RuAl (space group P4/mmm), In substituting for Al, under -2.4% of biaxial strain in the (001) plane, 1 in 16
functional: PBEsol
density of states within about 0.4 eV of the Fermi energy: 0.713 states/eV per atom

ZrCuSi2 (space group P4/nmm), Hf substituting for Zr, 12.5% Hf
functional: PBEsol
density of states within about 0.4 eV of the Fermi energy: 0.393 states/eV per atom

HgBa2CuO4 (space group P4/mmm), bismuth-on-copper substitution, site fraction 1/4
functional: PBE
remark: doubtful
density of states within about 0.4 eV of the Fermi energy: 0.217 states/eV per atom

W (tungsten), substitutional zinc dopant, site fraction 1/32
functional: PBEsol
density of states within about 0.4 eV of the Fermi energy: 0.445 states/eV per atom

ZrTaSnSe6 (space group P3m1), neutral tin-on-zirconium antisite, periodic cell with 36 atoms
functional: rev-vdW-DF2
remark: doubtful
density of states within about 0.4 eV of the Fermi energy: 0.299 states/eV per atom

rock-salt TiN (space group Fm-3m)
functional: LDA
density of states within about 0.4 eV of the Fermi energy: 0.409 states/eV per atom

BaFeNiAl9 (space group P-6m2), neutral aluminum interstitial, periodic cell with 24 atoms
functional: PBEsol
density of states within about 0.4 eV of the Fermi energy: 0.288 states/eV per atom

cubic silicon diphosphide
functional: SCAN
density of states within about 0.4 eV of the Fermi energy: 0.097 states/eV per atom

HfZrCN (space group P4/mmm), neutral vacant nitrogen site, periodic cell with 32 atoms
functional: PBE
density of states within about 0.4 eV of the Fermi energy: 0.242 states/eV per atom

FePd (iron palladium) (space group R-3m), cobalt-on-iron substitution, site fraction 1/16
functional: PBEsol
density of states within about 0.4 eV of the Fermi energy: 0.936 states/eV per atom
spin polarization P close to the Fermi level: -61.14 %
total spin magnetic moment of the cell: 49.23 μB
maximum site-projected spin moment: 2.863 μB

Co2B (dicobalt boride) (space group I4/mcm)
functional: PBE
density of states within about 0.4 eV of the Fermi energy: 1.036 states/eV per atom
spin polarization P close to the Fermi level: -51.59 %
maximum site-projected spin moment: 1.099 μB
experiment: ordered moment 0.764 μB (for Co, saturation magnetization)

TiInO3 (space group R3c)
functional: SCAN
density of states within about 0.4 eV of the Fermi energy: 0.417 states/eV per atom

TiVSiGe (space group Pmm2)
functional: LDA
density of states within about 0.4 eV of the Fermi energy: 0.672 states/eV per atom

alpha-ThSi2-type lanthanum disilicide (space group I41/amd), neutral vacant lanthanum site, periodic cell with 30 atoms
functional: PBEsol
density of states within about 0.4 eV of the Fermi energy: 0.479 states/eV per atom

FeIn2S4 (iron indium sulfide) (space group Fd-3m)
functional: vdW-DF-cx
density of states within about 0.4 eV of the Fermi energy: 0.385 states/eV per atom
spin polarization P close to the Fermi level: -96.04 %
maximum site-projected spin moment: 3.284 μB

LiYCu4 (space group F-43m), neutral vacant yttrium site, periodic cell with 24 atoms
functional: PBEsol
density of states within about 0.4 eV of the Fermi energy: 0.500 states/eV per atom

TaMoS3Se (space group P3m1), indium-on-tantalum substitution, site fraction 1/4
functional: PBE+D3(BJ)
density of states within about 0.4 eV of the Fermi energy: 0.243 states/eV per atom

NbMoS2Se2 (space group P-6m2)
functional: r2SCAN+D3(BJ)
remark: doubtful
density of states within about 0.4 eV of the Fermi energy: 0.411 states/eV per atom

HfMoS3Te (space group P3m1), neutral vacant sulfur site (site 3 of 3), periodic cell with 24 atoms
functional: rev-vdW-DF2
remark: doubtful: the average over energy may be far from the value at the Fermi level itself, and can even change the other way
density of states within about 0.4 eV of the Fermi energy: 0.356 states/eV per atom

MoSi4C5 (space group P3m1), Ga substituting for Si (site 4 of 4), 1 in 16
functional: GFN1-xTB (tight binding)
density of states within about 0.4 eV of the Fermi energy: 0.249 states/eV per atom

CoPd2Ni (space group Cmmm)
functional: rVV10
density of states within about 0.4 eV of the Fermi energy: 1.308 states/eV per atom
spin polarization P close to the Fermi level: -65.32 %
maximum site-projected spin moment: 1.917 μB

Mn2P (dimanganese phosphide) (space group P-62m), selenium-on-phosphorus substitution (site 1 of 2), 16.7% Se substitution
functional: PBE
density of states within about 0.4 eV of the Fermi energy: 0.836 states/eV per atom
spin polarization P close to the Fermi level: 18.78 %
total spin magnetic moment of the cell: 21.64 μB
maximum site-projected spin moment: 2.708 μB

TiVO4 (space group Cm)
functional: r2SCAN
density of states within about 0.4 eV of the Fermi energy: 0.180 states/eV per atom
spin polarization P close to the Fermi level: 99.94 %
maximum site-projected spin moment: 0.968 μB

Pd3Bi2S2 (space group R-3m)
functional: PBE
density of states within about 0.4 eV of the Fermi energy: 0.443 states/eV per atom